Simulation summary

Task: estimate the GGA-PBE result for Tm6Ni2Sb (No. 71).
Answer: volume 24.4 Å³/atom

Task: estimate the GGA-PBE result for BaPbHf2O6 (No. 123).
Answer: volume 14.7 Å³/atom

Task: estimate the r2SCAN+rVV10 result for InB2Sb3 (No. 42).
Answer: volume 25.8 Å³/atom

Q: What does PET-OMAD-S (machine-learned potential) give for rock-salt aluminium arsenide (No. 225)?
A: The volume is 18.0 Å³/atom.
When AlAs (F-43m) is measured, the volume is 22.67 Å³/atom (diffraction).

Q: What does PW91 give for sodium bismuth disulfide (No. 166)?
A: The volume is 24.4 Å³/atom.

Task: estimate the MEAM (force field) result for MnFeNi2 (No. 119) ((001) in-plane biaxial strain of +3.6%) (remark: not the ground state).
Answer: volume 11.9 Å³/atom

Task: estimate the GGA-PBE result for NbZrWN3 (No. 107).
Answer: volume 11.1 Å³/atom

Q: What does AM05 give for In4O4SeS (No. 187)?
A: The volume is 15.6 Å³/atom.

Q: What does PET-OMat-S (machine-learned potential) give for Sc2InN3 (C2/m)?
A: The volume is 12.0 Å³/atom.

Q: What does GGA-PBEsol give for cinnabar mercury(II) telluride ((0001) in-plane biaxial strain of +0.75%)?
A: The volume is 30.1 Å³/atom.
As measured, unstrained HgTe (F-43m) has a volume of 33.70 Å³/atom (diffraction).

Q: What does GGA-PBE give for TaVS5 (Pmm2)?
A: The volume is 30.3 Å³/atom.

Task: estimate the PET-OMat-S (machine-learned potential) result for Zn2GaIn3O8 (No. 166) ((0001) in-plane biaxial strain of +1.2%).
Answer: volume 12.8 Å³/atom

Task: estimate the revPBE result for ZrZn2Ga (No. 123).
Answer: volume 17.1 Å³/atom

Task: estimate the GFN1-xTB (tight binding) result for Ga4PAs2Sb (Cm).
Answer: volume 24.8 Å³/atom

Task: estimate the MACE-MPA-0 (machine-learned potential) result for Re3Ir (No. 139) ((001) in-plane biaxial strain of -1%).
Answer: volume 14.6 Å³/atom

Task: estimate the MACE-MPA-0 (machine-learned potential) result for Hf3TiN4 (No. 65) ((100) in-plane biaxial strain of +1%).
Answer: volume 11.4 Å³/atom